Computed values

Crystal  Space group  System  experiment  Functional  Remark  Result
tantalum molybdenum nitride (Ta5MoN6)  P-6m2, hexagonal  -  -  r²SCAN  -  V/N 11 Å³/atom
cesium platinide  P63/mmc, hexagonal  -  -  MACE-MPA-0 (machine-learned potential)  -  V/N 42 Å³/atom
GeC5Si2  Cm, monoclinic  [100] axis strained uniaxially by -2%  -  GFN1-xTB (tight binding)  -  strain-induced change in total energy 6.093 meV per atom; uniaxial stress (+ tensile, − compressive) -9.877 GPa
scandium indium oxide (ScIn3O6)  Cm, monoclinic  -  -  optB86b-vdW  doubtful  harmonic average of the effective mass of holes over crystal directions 2.232 m₀
L12 Ni3Fe  Pm-3m, cubic  -  ordered moment = 2.75 μB (for Fe, neutron diffraction)  BLYP  -  density of states N(E) averaged over approximately EF ± 0.2 eV 0.809 states/eV per atom; average Fermi velocity 2.982 10⁵ m/s; spin polarization around the Fermi energy -62.61 %; highest spin moment of any atom 2.843 μB
strontium hafnium tin oxide (Sr2HfSnO6)  Fm-3m, cubic  under 4 GPa pressure  -  PBE0@PBE  -  calculated band-gap energy 6.5 eV
cobalt nickel germanide (CoNiGe2)  Pmc21, orthorhombic  (100)-plane biaxial strain: +2%  -  PBE  -  lattice parameter along the a axis 3.317 Å; b-axis length 6.062 Å; c-axis length 5.405 Å; calculated density 8.033 g/cm³; mean nearest-neighbor separation 2.350 Å; shortest Ni–X distance (X in the first shell) 2.360 Å
Ag-Cu-In compound Ag3CuIn8  C222, orthorhombic  [100] axis strained uniaxially by -1.6%  -  PBE+D3(BJ)  -  density of states N(E) averaged over approximately EF ± 0.4 eV 0.368 states/eV per atom
mercury sulfide (HgS2)  Pa-3, cubic  -  -  PET-MAD-S 1.6 (machine-learned potential)  without LO-TO splitting  highest optical phonon frequency at Γ 491 cm⁻¹
GaAl2PAs2  Imm2, orthorhombic  -  -  PBE  doubtful  effective mass of electrons 0.22 m₀
Sr2HfFeO6  Fm-3m  spins ferromagnetic  -  PBE  -  highest spin moment of any atom 1.592 μB
niobium tungsten molybdenum sulfide (NbWMo2S8)  Pmm2, orthorhombic  -  -  PBE+D3(BJ)  -  V/N 18 Å³/atom